Formula	Space group	expt.	Method	Result
cesium magnesium iodide (CsMgI3)	P6_3/mmc, #194	-	r²SCAN+rVV10	net spin moment 0.00 μB per atom
Al2Ru3Si	Cmmm, #65	-	r²SCAN with the coupling to phonons	γ (r2SCAN) 11.42 mJ/(mol K²)
potassium hexabromoselenate (K2SeBr6)	Fm-3m, #225	volume 30.91 Å³/atom (diffraction)	r²SCAN+rVV10	volume per atom 30.9 A^3/atom
double perovskite RuNdSr2O6	-	-	r2SCAN	ρ 5.96 g/cm^3; formation energy with respect to competing phases 14 meV/atom
wurtzite BP	P63mc	BP (F-43m): shear modulus 157 GPa (polycrystal, derived from nanoindentation modulus and X-ray bulk modulus), Young's modulus 362 GPa (polycrystal, nanoindentation)	r²SCAN+rVV10	modulus of rigidity (G) 175 GPa; E-modulus 391 GPa
Hg2AgYF8	I422, #97	-	r2SCAN	B_0 67 GPa
L10 NiFe	P4/mmm, #123	Fe0.5Ni0.5 (alloy, Fm-3m): saturation moment per atom 1.56 μB (single crystal, 300 K, disordered, volume magnetization)	r2SCAN	net spin moment 1.76 μB per atom
Rh5Ga2As	Pbam	-	r2SCAN	net spin moment 0.00 μB per atom